According to hybrid DFT (HSE06), the (001) surface of V2NiSi2 in C2/m (15.2 Å film) (remark: doubtful: it includes the strain energy of another functional's geometry) has a γ_surf of 2.72 J m-2.
According to DFT-PBEsol, the (11-20) face of Pd₂TeSe₆ in #162 (10.1 Å film) has an E_vac − E_CBM of 4.80 eV.
According to DFT (r2SCAN), the (001) surface of Zr4CuSe4S4 in F-43m (5.2 Å film) has a γ_surf of 0.52 J m-2.
At the AK13 level, Pd_Sb in Sb₂Se₂Te in #166 (1 in 14) (remark: doubtful: the moment doesn't fit the electron count, so bands are partly filled on this k-mesh) shows a theoretical largest eigenvalue gap in the neighborhood of the Fermi level of 0.463 eV and a theoretical E_gap (HOMO-LUMO) of 0.000 eV.
According to MACE-MPA-0 (machine-learned potential), Nb₂W₅C₇ in #187 has a Hill shear modulus of 194.6 GPa, a Hill Young's modulus E_H of 507.9 GPa, an elastic stiffness constant C11 of 705.9 GPa, an elastic stiffness constant C12 of 294.8 GPa, an elastic stiffness constant C13 of 275.5 GPa and an elastic stiffness constant C33 of 802.6 GPa.
At the PET-OMat-S+D3(BJ) (machine-learned potential) level, the (101) face of ordered Li₂S₀.₅Se₀.₅ in #123 (10.0 Å film) shows a γ_surf of 0.59 J m-2.
According to hybrid DFT (HSE06), a neutral Te vacancy (4-fold site) in Sr2Bi2O2Te3 in C2/m (27-atom cell, from the pure elements) (remark: doubtful: it includes the strain energy of another functional's geometry) has a defect formation energy of 1.85 eV.
At the DFT (r2SCAN) level, Hg_Ga (site 2 of 2) in ordered In₀.₆Ga₀.₄As₀.₈Sb₀.₂ in #160 (1 in 8) (remark: doubtful: the moment doesn't fit the electron count, so bands are partly filled on this k-mesh) shows a net spin magnetization integrated over the cell of 0.625 μB and a largest on-site spin moment of 0.062 μB.
According to hybrid DFT (HSE06), a freestanding sheet of ordered WSe₀.₅Te₁.₅ in #10 (1 layer) (remark: doubtful) has an E_vac − E_CBM of 3.64 eV.
At the DFT-PBEsol level, Ni substituting for Au in Au2In in I4/mmm (1 in 18) shows a D(E) averaged from about 0.4 eV below to about 0.4 eV above E_F of 0.350 states/eV per atom.
At the PET-OMat-S (machine-learned potential) level, the (100) face of Ti₂RuCoSi₂ in #31 (7.6 Å film) shows a γ_surf of 2.39 J m-2.
According to hybrid DFT (HSE06), the (11-20) face of SrPdF₆ in #166 (7.3 Å film) has a VBM depth below vacuum of 10.31 eV.
At the DFT-PBEsol level, the (100) face of CaBiO₂I in #107 (8.0 Å film) shows an E_vac − E_CBM of 3.03 eV.
In the lab, BaY2NiO5 (Immm) shows a volume of 13.63 Å³/atom (294 K, diffraction). According to hybrid DFT (HSE06), BaY₂NiO₅ in #71 (remark: not the ground state) has an average volume per atom of 13.6 A^3/atom.
At the DFT (r2SCAN) level, a neutral In-on-Pd antisite (next to 4 In and 8 Pd) in Pd5AuIn2 in I4/mmm (32-atom cell) (remark: doubtful) shows a D(E) averaged from about 0.4 eV below to about 0.4 eV above E_F of 0.271 states/eV per atom.
According to r²SCAN+SOC, v_Zn[0] (next to 1 Ca, 4 Ir and 5 Zn) in CaIr₄Zn₈ in #139 (26-atom cell, from the pure elements) (remark: doubtful: it includes the strain energy of another functional's geometry) has a defect formation energy of 1.11 eV.